First-principles data

Compound & Space group & System & Method & Remark & Result & experimental value \\
\hline
SnTiPtSe6 & P-31c & - & MS-PBEl & doubtful: it includes the strain energy of another functional's geometry & total energy with respect to the P312-ordered phase -0.459 meV atom⁻¹ & - \\
ZrTiSe4 & C2/m & - & GGA-PBEsol & - & average volume per atom 23.4 Å³ per atom & ZrTiSe4 (P2/m): volume = 23.13 Å³/atom (diffraction) \\
Ca2LaInS4 & Imma & Imma site ordering, fraction of unlike pairs = 62% & r²SCAN & - & total energy with respect to the P2/m-ordered phase 8.440 meV atom⁻¹ & - \\
BaSr3Ti4O12 & Amm2 & - & rigid-ion Morse (force field) & - & G_VRH 93.28 GPa; modulus of elasticity (Hill average) 235.9 GPa; Poisson's ratio (Hill) 0.265; polycrystalline P-wave velocity 7.412 km s⁻¹; aggregate shear-wave velocity V_S 4.193 km s⁻¹; Debye temperature Θ_D from the average sound velocity 602.0 K & - \\